Calculated properties

## Mn-Fe-Co compound MnFeCo (space group I4mm), under uniaxial strain of +2% in the [100] direction, other dimensions fixed
PBE results
DOS within ~0.2 eV of EF: 1.119 states/eV per atom
average band velocity magnitude at EF: 2.778 10⁵ m/s
electron spin polarization in an energy window around EF: 43.72 %
largest local spin magnetic moment μ_spin: 2.486 μ_B

## iron palladium (FePd) (space group P6_3/mmc)
SCAN results
DOS within ~0.2 eV of EF: 0.840 states/eV per atom
average band velocity magnitude at EF: 3.532 10⁵ m/s
electron spin polarization in an energy window around EF: -68.46 %
largest local spin magnetic moment μ_spin: 3.098 μ_B
measured: FePd (CuAu type, P4/mmm): ordered moment 2.9 μB (for Fe, ordered state)

## W-Cr-Ga compound WCrGa8 (space group C2/m)
PBE results
DOS within ~0.2 eV of EF: 0.362 states/eV per atom
electron spin polarization in an energy window around EF: -12.70 %
largest local spin magnetic moment μ_spin: 1.876 μ_B

## BaLaSn2O6 (barium lanthanum tin oxide) (space group R32)
SevenNet-l3i5 (machine-learned potential) results
enthalpy of formation: -2.23 eV/atom

## Sr2CuTeO6 (space group I4/m)
PBE+D3 results
net magnetic moment μ: 0.10 μB/atom

## bismuth antimonide (BiSb) (space group R3m)
TPSS results
remark: doubtful: the gap is so narrow that the bands may be crossed or inverted
calculated band-gap energy: 0.04 eV

## pyrite-type palladium diselenide, [111] axis strained uniaxially by -2%
PW91 results
DOS within ~0.4 eV of EF: 0.564 states/eV per atom

## W-Ag compound W3Ag (space group P2/m), [010] axis strained uniaxially by -1%
EAM (force field) results
volume: 16.7 Å^3/atom

## ScCuS2 (space group P3m1), at 3 GPa
PBE results
cell parameter a: 3.715 angstrom
unit-cell parameter c: 5.958 angstrom
density: 4.026 g/cm3
mean nearest-neighbour (NN) spacing: 2.333 angstrom
minimum distance from Cu to its nearest neighbors: 2.252 angstrom
longest Cu–neighbour distance in the first coordination sphere: 2.296 angstrom
measured: ScCuS2 (trigonal, P3m1) at ambient pressure: a = 3.729, c = 6.099 Å

## anatase titanium(IV) oxide, [110] axis strained uniaxially by +1%
GFN1-xTB (tight binding) results
remark: without LO-TO splitting
maximum zone-center phonon frequency (no LO-TO splitting): 533 1/cm
measured: unstrained TiO2 (anatase, I41/amd): highest zone-centre phonon 639 cm⁻¹ (powder, Raman)

## TaWTi2Si4 (space group Pmm2)
PET-OMat-S (machine-learned potential) results
bulk modulus K: 159 GPa

## Mo-Ag compound MoAg (space group Cmmm), [001] axis strained uniaxially by -1%
LDA results
DOS within ~0.2 eV of EF: 0.706 states/eV per atom
average band velocity magnitude at EF: 5.670 10⁵ m/s

## Ba2CaOsO6 (barium calcium osmium oxide) (space group Fm-3m), +1% biaxial (111) strain at constant perpendicular cell length
PBEsol results
remark: not the ground state
DOS within ~0.2 eV of EF: 0.517 states/eV per atom
electron spin polarization in an energy window around EF: 66.32 %
largest local spin magnetic moment μ_spin: 1.118 μ_B
E_strained − E_unstrained: 2.053 meV atom⁻¹
mean in-plane stress (negative in compression): 2.637 GPa

## KZnP (potassium zinc phosphide) (space group P6_3/mmc), -1% isotropic strain within the (0001) plane
PET-OMat-S+D3(BJ) (machine-learned potential) results
remark: without LO-TO splitting
maximum zone-center phonon frequency (no LO-TO splitting): 341 1/cm

## graphite (carbon) (space group P6_3/mmc), +1% isotropic strain within the (0001) plane
rVV10 results
remark: without LO-TO splitting
maximum zone-center phonon frequency (no LO-TO splitting): 1441 1/cm
measured: unstrained C (graphite, P63/mmc): highest zone-centre phonon 1588 cm⁻¹ (E2u intralayer mode, IR active, infrared reflectance)

## cobalt monoboride (CoB) (space group Pnma), [100] axis strained uniaxially by -1.2%
PBEsol results
longest B–neighbour distance in the first coordination sphere: 2.120 angstrom
mean strain normal to the load axis: 0.377 %

## In2GaSb3 (space group P3m1)
PBEsol+SOC results
remark: doubtful
DOS within ~0.2 eV of EF: 0.031 states/eV per atom

## TiGe2O6 (space group C222)
rigid-ion Morse (force field) results
remark: without LO-TO splitting
maximum zone-center phonon frequency (no LO-TO splitting): 1038 1/cm

## ScCu2InO4 (space group C2/m)
PBE results
remark: doubtful: it includes the strain energy of another functional's geometry
enthalpy of formation: -1.68 eV/atom

## CoNi3Si2 (cobalt nickel silicide) (space group P2_1/m), +3.6% isotropic strain within the (001) plane
PBEsol results
cell parameter a: 5.126 angstrom
cell length b: 3.783 angstrom
unit-cell parameter c: 6.793 angstrom
density: 7.342 g/cm3
mean nearest-neighbour (NN) spacing: 2.269 angstrom
minimum distance from Si to its nearest neighbors: 2.236 angstrom

## red copper oxide (Cu2O) (space group Pn-3m), +0.8% isotropic strain within the (001) plane
RPBE results
remark: without LO-TO splitting
maximum zone-center phonon frequency (no LO-TO splitting): 577 1/cm
measured: unstrained Cu2O (cuprite, Pn-3m): highest zone-centre phonon 605 cm⁻¹ (single crystal, infrared reflectance with Kramers-Kronig transformation)

## B27-titanium monoboride, +0.5% isotropic strain within the (001) plane
LDA results
cell parameter a: 6.041 angstrom
cell length b: 3.023 angstrom
unit-cell parameter c: 4.483 angstrom
density: 4.760 g/cm3
mean nearest-neighbour (NN) spacing: 2.058 angstrom
minimum distance from B to its nearest neighbors: 1.793 angstrom
measured: TiB (Pnma): a = 6.14, c = 4.57 Å (polycrystal, Debye-Scherrer X-ray powder diffraction, on the paper's own axes); unstrained TiB (Pnma): density 4.5 g/cm³

## 24R-SiC (space group R3m), +1.2% shear strain between [0001] and [1-100]
LDA results
electron effective mass: 0.45 m_0
measured: unstrained SiC (α, wurtzite, P63mc): electron mass 0.6 m_e

## wurtzite AlSb (space group P63mc)
PBE0@PBE results
calculated band-gap energy: 2.21 eV
measured: AlSb (F-43m): band gap 1.63 eV (300 K, bulk)